Calculated properties

crystal; space group; case; functional; remark; result; measured
CsRb3HgAs2; P-3m1; -; HSE06; -; computed Eg (direct) 1.37 eV; -
samarium platinum silicide SmPt₂Si₂; I4/mmm; -; PBE; -; mean atomic volume 18 Å3/atom; -
sodium copper phosphide Na₂CuP; P6₃/mmc; -; r2SCAN+rVV10; -; magnetic moment per atom 0.0 μ_B/atom; -
PrCoGe; I41md; -; PBE; 4f moments left out; magnetic moment per atom 0.0 μ_B/atom; -
nickel iron fluoride NiFe₂F₇; C2; -; r2SCAN+U; -; "maximum local moment m_max 4.02 Bohr magnetons; magnetization 0.69 T; min(E_non-FM) − EFM -36 meV per magnetic atom"; -
Mn5Au3Ga; C2; -; r2SCAN; -; "mass density 10.94 g cm⁻³; cohesive energy per atom 3.54 eV per atom; D(EF) 0.223 per eV per atom"; -
CdV2O5Cl2; P21/m; -; HSE06; -; computed band gap Eg 1.9 eV; -
Cs₂MnP₂O₇; Cm; -; HSE06; -; "computed Eg (direct) 4.55 eV; mass density 3.36 g cm⁻³"; Cs2MnP2O7 (Pnma): density 3.775 g/cm³ (calculated from X-ray cell)
KSiF₅; P4₂nm; -; PBE; -; magnetic moment per atom 0.0 μ_B/atom; -
double perovskite Ba₂InSbO₆; -; -; r2SCAN+rVV10; -; mean atomic volume 14 Å3/atom; -
sodium silver palladium bromide NaAgPdBr₆; R3; -; HSE06; -; computed Eg (direct) 1.59 eV; -
NaLa6OsI12; R-3; -; r2SCAN+rVV10; -; E_form -1.6 eV per atom; -
HfNiRhSi; P63mc; -; PBE; -; mean atomic volume 15 Å3/atom; -
Ba₇O₂(O₂)₅; I4mm; -; G₀W₀@HSE06; -; "smallest direct quasiparticle gap from G0W0 on top of HSE06 3.44 eV; minimum direct gap minus fundamental gap (G0W0 on HSE06) 0.13 eV"; -
BeCl₂ (beryllium chloride); Pa3̄; -; r2SCAN0; -; E_form -1.7 eV per atom; BeCl2 (phase not stated): formation enthalpy -511.7 kJ/mol (298 K)
Ta-Mn-Ni compound TaMnNi₂; I4̄m2; -; r2SCAN with spin-orbit coupling in second variation; -; "r2SCAN magnetic anisotropy constant K 4.53 MJ/m³; r2SCAN MAE per magnetic atom 1.466 meV; r2SCAN m_orb at the site with the largest local moment -0.026 Bohr magnetons"; -
thallium indium gallium telluride Tl₂InGaTe₄; I4̄2m; -; r2SCAN+rVV10; -; E_form -0.5 eV per atom; -
AlAs (aluminum arsenide); Pbam; -; HSE06; -; computed band gap Eg 2.3 eV; AlAs (zincblende, F-43m): band gap 2.23 eV (0 K)
Nb₄Te₄I₃Cl₉; P1; -; r2SCAN+D4; -; mean atomic volume 30 Å3/atom; -
BaCrSiS₄; I4̄; -; r2SCAN+rVV10; -; magnetic moment per atom 0.0 μ_B/atom; -
lanthanum iridium telluride LaIrTe; F4̄3m; -; r2SCAN; -; mean atomic volume 26 Å3/atom; -
yttrium molybdenum bromide YMoBr₆; P321; -; r2SCAN+D4; -; computed band gap Eg 2.3 eV; -
Ba-Bi compound Ba₂Bi₃; Fmmm; -; PBE; -; magnetic moment per atom 0.0 μ_B/atom; -
SrBiCuOSe₂; P2₁/m; -; r2SCAN+rVV10; -; magnetic moment per atom 0.0 μ_B/atom; -
TlBF4; F-43m; -; PBE; -; "mass density 4.40 g cm⁻³; signed distance to the hull of all other phases (positive above) 23 meV per atom; cohesive energy per atom 4.77 eV per atom"; -
potassium platinum oxide K₂PtO₃; C2/m; spin-unpolarized; r2SCAN+rVV10; -; "mass density 6.40 g cm⁻³; cohesive energy per atom 3.92 eV per atom"; -
inverse perovskite Sc₃InN; -; -; r2SCAN; -; "shear modulus G 89.2 GPa; elastic modulus (E) 212 GPa"; -
KSnAs; P63mc; -; HSE06; -; computed band gap Eg 0.9 eV; optical gap 0.65 eV (from a Tauc plot for an indirect gap, at an unstated temperature, by diffuse reflectance)
zirconium iridium silicide Zr₄Ir₄Si₇; I4/mmm; -; r2SCAN; -; E_form -0.9 eV per atom; -
magnesium cadmium sulfide MgCdS₂; Pmc2₁; -; HSEsol; -; mean atomic volume 23 Å3/atom; -
tetragonal lithium indium oxide; -; -; r2SCAN+rVV10; -; magnetic moment per atom 0.0 μ_B/atom; -
LaCrO₃ (lanthanum chromite); Pnma; -; a study of an altermagnet's splitting in HSE06 (with r2SCAN+U's k-mesh correction); from a coarse k-mesh; HSE06-calculated average altermagnetic (AM) splitting of opposite-spin bands 0.018 eV; -